Computed values

MgZrCo4 [F-43m]; EAM (force field); volume: 14.1 Å³ per atom
CuCo2W [I4/mmm, no. 139]; r2SCAN+rVV10; volume: 11.6 Å³ per atom
BiMgO3 [R3, no. 146]; MACE-MPA-0+D3(BJ) (machine-learned potential); volume: 12.7 Å³ per atom
Mg2YSbO6 [R3, no. 146]; r2SCAN+D3(BJ); volume: 11.6 Å³ per atom
Ru7Al [Fm-3m]; r2SCAN meta-GGA; volume: 13.6 Å³ per atom
Ge2As2Te5 [P-3m1, no. 164], -0.8% biaxial strain in the (10-10) plane; r2SCAN+rVV10; volume: 27.1 Å³ per atom
Cd2Mg2KP3 [R-3m, no. 166]; r2SCAN meta-GGA; volume: 23.8 Å³ per atom
In2PBi [I-42d]; MS0; volume: 31.3 Å³ per atom
Ir2VW [P4/mmm, no. 123]; TM (remark: doubtful: the cell isn't fully relaxed); volume: 14.2 Å³ per atom
Rb2SeBr4 [I4/mmm], +2% biaxial strain in the (110) plane; rSCAN; volume: 39.3 Å³ per atom
CdZnMg4S6 [C2/m, no. 12], at 10 GPa; DFT (PBEsol); volume: 15.9 Å³ per atom
Cu2TlBSe4 [I-4]; DFT (PBEsol); volume: 20.6 Å³ per atom
RhTlLi2O4 [P2/m, no. 10]; r2SCAN meta-GGA; volume: 10.7 Å³ per atom
C5H3ClN2O2 [P1, no. 1], at 2 GPa; r2SCAN+D3(BJ); volume: 10.1 Å³ per atom; vs observed: C5H3ClN2O2 (P1) at ambient pressure: volume = 11.50 Å³/atom (100 K, diffraction)
ZnCuY2As2O2 [P-4m2, no. 115], +2.4% biaxial strain in the (110) plane; DFT-LDA; volume: 16.4 Å³ per atom
CuLaN [P4/nmm, no. 129]; HSE06 hybrid DFT; volume: 17.2 Å³ per atom